DFT results

We ran PET-OMAD-S (machine-learned potential) on intermetallic Zr2Rh4AlBi [R-3m] and found that its volume is 17 Å³ per atom. We ran PET-OMat-S (machine-learned potential) on ordered In0.375Ga0.375Al0.25Sb [P3m1] and found that its formation energy is -0.1 eV per atom. When the magnesium zinc gallium nitride Mg6Zn2GaN [P4/mmm] is calculated with r2SCAN, the formation energy is 0.1 eV per atom. We ran PBEsol on ordered Mg0.25Cd0.375Hg0.375O [Pm] and found that its mean distance from the Hg site to its 4 nearest neighbours is 2.249 Å. When ZnGeN2 [P3m1] (ε_biax = +1.5% in the (0001) plane) is calculated with PBEsol (remark: without LO-TO splitting), the highest zone-center phonon is 754 cm⁻¹. In experiments on unstrained ZnGeN2 (Pna21), the highest zone-centre phonon is 785.9 cm⁻¹ (single crystal, polarized micro-Raman). We ran revPBE on rocksalt RbCl and found that its volume is 41 Å³ per atom. In experiments on it, the volume is 35.60 Å³/atom (diffraction). We ran PET-OMAD-S (machine-learned potential) on WMoS6 [P4/mmm] and found that its volume is 25 Å³ per atom. When In6TeSe2S3 [Cm] (uniaxial [100] strain of -3.6%) is calculated with PET-MAD-S 1.6+D3(BJ) (machine-learned potential), the energy relative to the unstrained cell is 6.974 meV/atom and the uniaxial stress, positive in tension is -2.119 GPa. When Ga4SnSiO10 [Amm2] is calculated with PBEsol, the computed smallest direct gap is 2.625 eV. When BiSbS3 [Immm] is calculated with PBEsol, the volume is 24 Å³ per atom. When cubic perovskite PbTiO3 is calculated with BLYP (remark: without LO-TO splitting), the highest zone-center phonon is 453 cm⁻¹. Experimentally, PbTiO3 (tetragonal perovskite, P4mm) has a highest zone-centre phonon of 626.8 cm⁻¹ (ceramic, 300 K, unpolarised Raman). When intermetallic Co3Pd [Imm2] (FM spin arrangement) is calculated with PBEsol, the volume is 12 Å³ per atom.